First-principles data

crystal  space group  case  functional  remark  result  measured
CaCuBr6  R-3  -  PBEsol  -  formation energy -0.84 eV/atom  -
C10H8Cl2CuI2N2  P-1  uniaxial [100] strain of +0.5%  rVV10  -  volume 13.4 Å³/atom  unstrained C10H8Cl2CuI2N2 (P-1): volume 13.66 Å³/atom (120 K, diffraction)
TiCuPtAl  F-43m  -  rev-vdW-DF2  -  density of states within about 0.2 eV of the Fermi level 0.417 states/eV per atom; mean Fermi velocity 2.590 10⁵ m/s  -
CO2  P42/mnm  0.5 GPa  HSE06+D3  doubtful  hole mass (harmonic mean over directions) 3.078 m_e  -
FePO4  I41/a  6 GPa  r²SCAN  -  largest spin moment on one atom 4.110 μB  FePO4 (Pnma): ordered moment 4.15 μB (for Fe, at 2 K, by neutron diffraction, on a powder)
orthorhombic perovskite KNbO3  -  -  HSE06  doubtful  hole mass (harmonic mean over directions) 1.529 m_e  -
RaAs2O6  P-31m  -  MS-PBEl  -  volume 14.5 Å³/atom  -
ordered SnPtS1.5Se2.5  Pm  at the lattice parameters of Ti2Pt2S3Se5  HSE06  -  calculated band gap 0.97 eV  -
Ti4PtNiAl6  Imm2  -0.5% biaxial strain in the (001) plane  EAM (force field)  -  energy relative to the unstrained cell 0.259 meV/atom; mean in-plane stress, positive in tension -0.527 GPa  -
SnTiSe4  P-42c  -  r²SCAN  -  calculated band gap 0.00 eV  -
Cs3LuF6  Fm-3m  -  PET-MAD-S 1.6 (machine-learned potential)  without LO-TO splitting  highest zone-center phonon 499 cm-1  -
W4CoGaS8  F-43m  -  PBEsol  -  volume 16.8 Å³/atom  -
C3ClN  P21/m  1.5 GPa  MN15-L  -  calculated smallest direct gap 4.163 eV  -
C4H4GaI3N2  P-1  -  r2SCAN+D3(BJ)  -  volume 19.5 Å³/atom  volume 19.56 Å³/atom (123 K, diffraction)
ordered La3In0.5Ga0.5  P-6m2  -  r²SCAN  -  density of states within about 0.2 eV of the Fermi level 1.171 states/eV per atom  -
Na2TlAsO4  I-42m  -  SevenNet-l3i5 (machine-learned potential)  -  formation energy -1.49 eV/atom  -
CF4  Fdd2  -  HSE06+D3(BJ)  -  calculated smallest direct gap 11.80 eV  -
Ca2TeF2  P-3m1  -  PBEsol  -  lowest optical phonon at the zone centre (negative if imaginary) 124.4 cm⁻¹; mean electronic relative permittivity 4.300; long-wavelength refractive index (mean over directions) 2.074  -
Au9In3Bi2Sb  R3  -  LDA  -  calculated band gap 0.00 eV  -
Fe3Ni2  P-3m1  -  mBEEF  -  density of states within about 0.2 eV of the Fermi level 0.594 states/eV per atom; spin polarisation near the Fermi level -52.11 %; largest spin moment on one atom 3.031 μB  Fe0.6Ni0.4 (alloy, Fm-3m): ordered moment 2.44 μB (polycrystal, for Fe, 298 K, disordered, neutron scattering)
La2Sn2O7  Fd-3m  -  HSEsol  -  calculated band gap 4.37 eV  band gap 4.5 eV (pyrochlore)
antiperovskite Li3SeH  -  +1% equibiaxial strain in (111)  HSE06+BSE  -  binding energy of the lowest direct exciton 0.345 eV; energy of the lowest bright exciton 4.599 eV; refractive index at 589 nm with excitons 2.617  -
PbVO3  P21/m  -  PBEsol+SOC  -  largest spin moment on one atom 0.972 μB; largest orbital moment on one atom, in size 0.021 μB  -
B2 NiAl  Pm-3m  -  LAK  -  calculated band gap 0.00 eV  band gap 0 eV (CsCl structure, metallic, no gap)
CoNi8CuSn2  P3m1  -  AM05  -  density of states within about 0.4 eV of the Fermi level 1.147 states/eV per atom; spin polarisation near the Fermi level -36.38 %; largest spin moment on one atom 1.887 μB  -
AgTlBr2Cl2  Cm  -  PET-OMat-S+D3(BJ) (machine-learned potential)  without LO-TO splitting  highest zone-center phonon 241 cm-1  -
Y4IrTe3  I4/mmm  -  PET-OMAD-S (machine-learned potential)  -  volume 26.7 Å³/atom  -
Y3Co7Cu2  R-3m  -  HSE06  doubtful  volume 16.2 Å³/atom  -
Sc8Ru6CoRh  Cmmm  uniaxial [010] strain of +3%  PET-OMAD-S (machine-learned potential)  -  volume 15.9 Å³/atom  -
GeSe2  I-42d  -1% equibiaxial strain in (110)  HSE06  -  volume 28.4 Å³/atom  -
HfTiNbN3  P3m1  -  HSE06  -  density of states within about 0.2 eV of the Fermi level 0.305 states/eV per atom  -
CaMgAg3AuIn2  R3m  R3m chemical order, 17% hetero-pairs  rMS-RPBEl  doubtful: it includes the strain energy of another functional's geometry  energy relative to the Cm order -9.571 meV/atom  -